First-principles data

Within G0W0@r²SCAN, cesium hexafluorogermanate (space group Fm-3m) (start: r²SCAN) is found to have a G0W0-corrected r2SCAN minimum direct band gap of 11.32 eV and a minimum direct gap minus fundamental gap from G0W0 on top of r2SCAN of 0.00 eV.
Experiment gives SrNb2O6 (P21/c) a band gap of 4.18 eV (powder, UV-vis diffuse reflectance absorption edge). SrNb2O6 (space group Pbcn) was studied in PBE0, where its electronic band gap at the PBE0 level equals 6.14 eV.
V2IBr5 (space group Cm) was studied in r²SCAN+U, where its mass density equals 4.22 g/cc and its decomposition energy (negative if stable) equals 11 meV atom⁻¹.
NaSc2O3(OH) (space group P21/m) was studied in DFT (r2SCAN), where its mass density equals 3.35 g/cc and its atomisation energy per atom equals 5.79 eV atom⁻¹.
Within r²SCAN+U fit to orders, Mn3VF8 (space group P-31m) (transition: Curie) is found to have a Curie temperature T_C in the mean-field approximation (energy-mapping method) of 55 K, a Curie-Weiss temperature from energy mapping of -43 K, a spin-wave bandwidth from exchange constants fitted to magnetic orderings of 13 meV and a spin-wave stiffness D from energy mapping of 22 meV Å².
Within hybrid DFT (HSE06), GaCu2BS4 (space group I-4) is found to have a calculated E_g (direct) of 3.08 eV.
Measurements on PbBr2 (Pnma) find a density of 6.66 g/cm³ and a cohesive energy of 166.3 kcal/mol, or 2.404 eV per atom. lead(II) bromide (space group Cmce) was studied in DFT-PBE, where its mass density equals 4.77 g/cc, its decomposition energy (negative if stable) equals -569 meV atom⁻¹ and its atomisation energy per atom equals 2.84 eV atom⁻¹.
TaXeF7 (space group P1) was studied in r²SCAN+D4, where its ΔH_f equals -2.53 eV atom⁻¹.
NiTa2C2 (space group Immm) was studied in DFT (r2SCAN), where its bulk elastic modulus equals 306 GPa.
Au3Cs3Sb2 (space group R-3m) was studied in DFT (r2SCAN) (remark: without LO-TO splitting), where its top zone-centre optical mode equals 182 cm⁻¹.
Sb3AsS6 (space group P-1) was studied in r²SCAN+rVV10, where its magnetic moment equals 0.00 Bohr magnetons per atom.
As measured, KBF4 (Pnma) has a density of 2.5 g/cm³ (printed as relative density). potassium fluoroborate (space group Pnma) was studied in DFT (r2SCAN), where its mass density equals 2.10 g/cc and its atomisation energy per atom equals 4.99 eV atom⁻¹.
As measured, KCd4P3 (R-3m) has a volume of 24.20 Å³/atom (200 K, diffraction). KCd4P3 (space group P4/mmm) was studied in DFT (r2SCAN), where its volume equals 25.0 A^3/atom.
Within DFT (r2SCAN), Al2Fe6C (space group Fm-3m) is found to have a bulk elastic modulus of 158 GPa.
Within DFT (r2SCAN), K3OCl (space group R-3) is found to have a volume of 29.3 A^3/atom.
KCrBr3 (space group P-1) was studied in r²SCAN+rVV10, where its mass density equals 3.79 g/cc and its atomisation energy per atom equals 3.18 eV atom⁻¹.